First-principles data

Formula, Space group, Case, Functional, Mean atomic volume [Å3/atom], lab value
ordered Sn₀.₂Si₀.₈, #8, ε_biax = +0.5% in the (010) plane, MACE-MPA-0 (machine-learned potential), 23.3, -
Ni₃Pd₃GeSi₂, #174, -, DFT (PBEsol), 12.6, -
SnMgSiGeN4, Cm, -, PET-OMAD-S (machine-learned potential), 12.6, -
FeCo, #221, uniaxial [111] strain of +1%, PET-OMat-S (machine-learned potential), 11.5, unstrained FeCo (Pm-3m): volume = 11.66 Å³/atom (diffraction)